Calculated properties

Calculations on Sr3B2V3O12 (space group P-62m) with PBE+U yield a highest spin magnetic moment among all atomic sites of 1.050 μB.
Calculations on VFe₃P₄O₁₆ (space group Pm) with PBE+U yield a highest spin magnetic moment among all atomic sites of 4.330 μB.
Calculations on GdLaAg₄Sn₄ (space group P4mm) with DFT (PBEsol) yield a highest spin magnetic moment among all atomic sites of 6.748 μB.
Calculations on NiAs2O6 (space group P-31m) (+2% biaxial strain in the (0001) plane, other dimensions held) with LDA+U yield a highest spin magnetic moment among all atomic sites of 1.816 μB. As measured, unstrained NiAs2O6 (P-31m) has an ordered moment of 2.11 μB (for Ni, neutron powder diffraction).
With DFT (PBE), we obtain for a sheet of NiBr2 (-2% uniaxial strain in its plane, at right angles to a shortest lattice vector) a highest spin magnetic moment among all atomic sites of 1.396 μB, an E_strained − E_unstrained of 2.150 meV/atom and a uniaxial stress as force per unit width (positive for tension) of -0.901 N/m.
Calculations on a 2D slab of Cr₄S₃OBr₄ with DFT-LDA yield a highest spin magnetic moment among all atomic sites of 3.195 μB.
With r2SCAN meta-GGA, we obtain for Cs₂Rb₄Mn₂O₅ (space group C2/m) a highest spin magnetic moment among all atomic sites of 4.250 μB.
With PBE+U, we obtain for Na₆VMn₂F₁₈ (space group P3̄m1) a highest spin magnetic moment among all atomic sites of 2.970 μB.
With DFT (PBE), we obtain for LiFeC₂O₆ (space group R32) (uniaxially strained by +0.75% along [0001]) a highest spin magnetic moment among all atomic sites of 4.023 μB, an E_strained − E_unstrained of 0.079 meV/atom and a uniaxial stress (+ tensile, − compressive) of 0.823 GPa.
With DFT (PBE), we obtain for HfTi₂VO₈ (space group P2) (uniaxially strained by +1% along [010]) a highest spin magnetic moment among all atomic sites of 0.884 μB.
With DFT (PBE), we obtain for calcite-type iron borate (remark: not the ground state) a highest spin magnetic moment among all atomic sites of 4.283 μB, a mean density of states in a window of roughly ±0.2 eV centred on E_F of 0.352 states/eV per atom and a spin polarization ratio near the Fermi energy of -13.55 %. Measurements on it find an ordered moment of 4.7 μB (for Fe, 77 K).
Calculations on Sr₂TiRuO₆ (space group I4/m) (at the lattice parameters of Sr₂HfRuO₆) with HSE06 hybrid DFT yield a highest spin magnetic moment among all atomic sites of 1.506 μB.
Calculations on KMgNiO₆I (space group P312) ((0001) biaxial strain, ε = +3.6%) with DFT (PBEsol) yield a highest spin magnetic moment among all atomic sites of 1.523 μB, an E_strained − E_unstrained of 27.60 meV/atom and a half-trace of the in-plane stress tensor (compression negative) of 7.926 GPa.
With PBE+U, we obtain for LiFe₂OF₅ (space group Pc) a highest spin magnetic moment among all atomic sites of 4.320 μB.
With RPBE, we obtain for PdNiAg₂ (space group Pmmm) ((010) biaxial strain, ε = +0.8%) a highest spin magnetic moment among all atomic sites of 0.455 μB, an E_strained − E_unstrained of 0.543 meV/atom and a half-trace of the in-plane stress tensor (compression negative) of 0.642 GPa.
With PBE+U, we obtain for spinel cobalt chromite (space group Fd3̄m) a highest spin magnetic moment among all atomic sites of 2.964 μB.